Simulation summary

Calculations on the (100) surface of RhO2 (P42/mnm) (4.5 Å film) with PBE yield a work function φ of 6.3 eV.
Calculations on Bi4O4I3Br (Pm) with r2SCAN yield an electron band mass of 0.71 m_0.
With LDA, we obtain for trigonal lithium hexafluorozirconate(10-10) (4.3 Å film) an electron affinity (EA) of 2.1 eV.
Calculations on Ti8N5 (P-4m2) with r2SCAN yield a unit-cell parameter a of 4.187 Å and a unit cell dimension c of 8.595 Å.
With revPBE, we obtain for PdAg2(001) (Immm) (17.3 Å film) a D(EF) of 0.275 states/eV per atom.
Calculations on a neutral silicon-on-niobium antisite (Si_Nb) in NbSiC2 (P63mc) (32-atom cell, from the pure elements) with PBE yield a ΔEf of -0.1 eV.
Calculations on B20 NiSi (P213) with r2SCAN yield an atomic volume of 11 Å3/atom. In experiments on NiSi (Pnma), the volume is 12.10 Å³/atom (diffraction).
Calculations on a neutral silicon vacancy defect (v_Si) (next to 5 Si and 5 W) in TaW2Si6 (C2/m) (27-atom cell) with r2SCAN yield a D(E) averaged from about 0.4 eV below to about 0.4 eV above EF of 0.309 states/eV per atom.
With LDA (VWN), we obtain for a (001)-oriented slab of cobalt (Co) (about 14 Å thick, with Ni for the outermost Co) a magnetization M of 1.4 μ_B/atom.
Calculations on Hf2Zr2TiWN6 (C2) with LAK yield a D(E) averaged from about 0.4 eV below to about 0.4 eV above EF of 0.362 states/eV per atom.
Calculations on a (010)-oriented slab of TaW (about 9 Å thick ({110} on the underlying cubic axes), with Nb for the outermost Ta) with PBEsol yield a work function φ of 4.7 eV.
Calculations on Pb3ZrTi2O9 (Cmm2) with HSE06 yield a calculated largest energy gap near the Fermi level of 3.511 eV and a calculated HOMO-LUMO gap of 3.511 eV.
With PBE, we obtain for NbMn2Al(110) (Fm-3m) (6.4 Å film) a magnetization M of 0.9 μ_B/atom.
Calculations on Ta2Mo2S5Te3 (Cm) with r2SCAN (remark: doubtful: the average over energy may be far from the value at the Fermi level itself, and can even change the other way) yield a D(E) averaged from about 0.4 eV below to about 0.4 eV above EF of 0.427 states/eV per atom.
With SevenNet-l3i5+D3(BJ) (machine-learned potential), we obtain for InGa3As3Sb (Cm) an atomic volume of 26 Å3/atom.
With PBEsol, we obtain for CsLiCl2 (P4/nmm) a density of 3.190 g cm⁻³, a mean NN distance of 2.658 Å, a unit-cell parameter a of 4.842 Å, a unit cell dimension c of 9.361 Å and a mean nearest-neighbour (NN) distance of lithium for a coordination number of 5 of 2.496 Å.
Calculations on a bromine-for-oxygen substitution (Br_O) (site 1 of 4) in Lu2TaNbO8 (P2) (1 in 16) with r2SCAN yield a M_tot per cell of 1 μ_B.
Calculations on the (100) face of indium bismuthide (InBi) (P4/nmm) (7.4 Å film) with PBE yield a γ_surf of 0.4 J/m2.
Calculations on PtPdGeSi(010) (Pmc21) (18.5 Å film) with PBE yield a γ_surf of 1.6 J/m2.
Calculations on NiCuO4 (Imma) with PBEsol yield a max. atomic spin moment ms of 0.243 μ_B.
Calculations on a selenium-for-sulfur substitution (Se_S) in B1 lead sulfide (1 in 16) with PBEsol (remark: doubtful: it includes the strain energy of another functional's geometry) yield a substitution energy of 0.3 eV.
Calculations on SnGeSi4O12 (C2) with MACE-MPA-0 (machine-learned potential) yield a Hill-averaged shear modulus GH of 32.19 GPa, an E_Hill of 74.54 GPa, a highest Γ-point phonon frequency of the simulation cell of 1077 cm⁻¹, a mixing enthalpy with respect to C2 GeSi2O6 and C2 SnSi2O6 of 3.904 meV per atom, a polycrystalline Poisson's ratio ν (Hill average) of 0.158 and a polycrystalline longitudinal sound velocity of 4.970 km s⁻¹.
Calculations on a neutral tellurium vacancy defect (v_Te) (site 1 of 4) in MoSeTe (P3m1) (36-atom cell) with LDA yield a calculated HOMO-LUMO gap of 0.021 eV.
Calculations on the (010) face of HZO (HfZrO4) (Pmmn) (7.2 Å film) with r2SCAN yield an ionization potential of 6.3 eV.
Calculations on a freestanding sheet of orthorhombic germanium selenide (2 layers) with rev-vdW-DF2 yield a calculated energy gap of 1.0 eV. Measurements on GeSe (Pnma) find a band gap of 1.26 eV (nanostructure, 4 layers, diffuse reflectance).
With PBE, we obtain for the (010) surface of TiGeO4 (Cmmm) (6.4 Å film) an ionization potential of 7.9 eV.
Calculations on Ga2PAs(11-20) (P3m1) (3.9 Å film) with LDA+SOC yield a calculated direct band gap of 1.804 eV. Experimentally, GaP0.5As0.5 (alloy, F-43m) has a smallest direct gap of 2.04 eV (polycrystal, 1e+17 carriers per cm³, 300 K, electroreflectance).
Calculations on hcp hafnium(10-10) (P63/mmc) (21.9 Å film) with PBEsol yield a γ_surf of 2.0 J/m2.
Calculations on AgCuIn4 (I422) with PBEsol yield a unit-cell parameter a of 6.773 Å and a unit cell dimension c of 5.347 Å.
With PBE+D3(BJ), we obtain for Bi2Sb2S3Te3 (C2/m) a unit-cell parameter a of 19.66 Å, a unit cell dimension b of 4.122 Å, a unit cell dimension c of 7.166 Å, a density of 6.552 g cm⁻³, a mean NN distance of 2.831 Å and an angle between the a and c axes of the conventional cell of 95.45 deg.
Calculations on Zn2SiGeN4 (Pc) with PBE+D3(BJ) yield a calculated energy gap of 2.9 eV.
Calculations on scheelite-type yttrium orthovanadate with PBEsol yield a heat of formation of -3.1 eV atom⁻¹.